We ran vdW-DF-cx on PtIr in Pmmn and found that its volume is 14.7 Å³/atom.
We ran DFT (r2SCAN) on Na₂MgGeTe₄ in I4̄ (remark: doubtful: it relaxed to a cell whose proportions differ from the given one's by over 8%) and found that its volume is 35.2 Å³/atom.
We ran vdW-DF2 on Ag₂CdSnSTe₃ in Cm ([010] axis strained uniaxially by -3%) and found that its volume is 35.0 Å³/atom.
We ran DFT (r2SCAN) on ZnNbCu₄ in F4̄3m and found that its volume is 13.0 Å³/atom.
We ran DFT (PBEsol) on Ti₂Cu₃ in C2/m and found that its volume is 13.4 Å³/atom. In experiments on Ti2Cu3 (I4/mmm), the volume is 13.77 Å³/atom (diffraction).
We ran DFT (r2SCAN) on B4 ZnO and found that its volume is 11.9 Å³/atom. In the lab, it shows a volume of 11.90 Å³/atom (293 K, diffraction).
When Y₆Co₄NiPd in I4/mmm ([100] axis strained uniaxially by -2.4%) is calculated with DFT (PBEsol), the volume is 18.4 Å³/atom.
When TiVIr₂O₈ in Immm is calculated with DFT (r2SCAN), the volume is 10.4 Å³/atom.
When Li2SiSe3 in Cc is calculated with AM05, the volume is 23.3 Å³/atom.
We ran PBEsol+D3(BJ)-ATM on Mg₄TeSe₃ in Pm3̄m and found that its volume is 20.9 Å³/atom.
We ran hybrid DFT (HSE06) on B2 CoGa in Pm3̄m and found that its volume is 11.4 Å³/atom. As measured, CoGa (Pm-3m) has a volume of 11.92 Å³/atom (diffraction).
We ran hybrid DFT (HSE06) on HfIrCo₄ in F4̄3m and found that its volume is 13.2 Å³/atom.
When AlBP₂ in P4̄m2 is calculated with DFT (r2SCAN), the volume is 15.8 Å³/atom.
When LaRuBN in P4/nmm is calculated with optPBE-vdW, the volume is 14.2 Å³/atom.
When Tl₃Ga₃S₃Te₂Se in P31m is calculated with r²SCAN+D3(BJ), the volume is 27.8 Å³/atom.
When zinc-blende SnGe ((001)-plane biaxial strain: +4.5%) is calculated with GFN1-xTB (tight binding), the volume is 29.0 Å³/atom.